DFT results

- GaAlNSb (space group Pmc21, orthorhombic): PET-OMat-S (machine-learned potential) cell volume per atom 18.6 Å³ per atom
- SrZrNi4P4 (space group C2/m): PBEsol incompressibility 156 GPa
- Cd5HgSe6 (space group Cm, monoclinic), [100] axis strained uniaxially by -2.4%: PBEsol largest Se–ligand distance in the first coordination shell 2.653 Å, average Poisson strain 0.879 %
- ZrWS4 (space group P-6m2), -2% biaxial strain in the (0001) plane: PBE+D3(BJ) cell volume per atom 18.6 Å³ per atom
- K2AgAsI6 (space group Fm-3m, cubic), at 2 GPa: PBE a-axis length 11.41 Å, D_calc 4.566 g/cm^3, mean distance to the closest neighbouring atom 3.073 Å, mean distance between the arsenic site and the 6 closest atoms 2.825 Å
- LaYPt4Ga4 (space group P4mm, tetragonal), +1% biaxial strain parallel to (001): PBEsol cell volume per atom 18.6 Å³ per atom
- ordered Cd0.25Zn0.75S0.5Se0.5 (space group P3m1, trigonal), -3.6% biaxial strain parallel to (0001): GLLB-SC hole effective mass (harmonic mean over directions) 0.414 m0
- YRu3Si2 (space group P6/mmm, hexagonal): revPBE cell volume per atom 16.5 Å³ per atom
- CdCl2, sheet: PBEsol (remark: without LO-TO splitting) highest phonon wavenumber at q = 0 (without LO–TO splitting) 236 1/cm
- Zr2Ni (space group I4/mcm, tetragonal), at 4.5 GPa: PBEsol cell volume per atom 17.1 Å³ per atom [expt.: Zr2Ni (I4/mcm) at ambient pressure: volume 18.47 Å³/atom (diffraction)]
- GaAl2As3 (space group P3m1, trigonal), at the lattice parameters of GaAl2P3: PET-MAD-S 1.6 (machine-learned potential) softest optical mode frequency at q = 0 (negative if unstable) 54.56 1/cm
- β-CoAl, [001] axis strained uniaxially by +0.75%: WC calculated E_g 0.00 eV [expt.: unstrained CoAl (Pm-3m): band gap 0 eV (metallic, no gap)]
- BaPd2P2 (space group P4/mmm), at 0.5 GPa: PBE average DOS within approximately ±0.2 eV of the Fermi level 0.279 states/eV per atom
- CdHfO3 (space group Pnma): PBEsol calculated E_g 2.50 eV
- Pb2BiTaO6 (space group Amm2, orthorhombic), -0.75% biaxial strain parallel to (001): PBE (remark: doubtful) hole effective mass (harmonic mean over directions) 0.592 m0
- Ag6InSn (space group P4/mmm): PBE average DOS within approximately ±0.2 eV of the Fermi level 0.291 states/eV per atom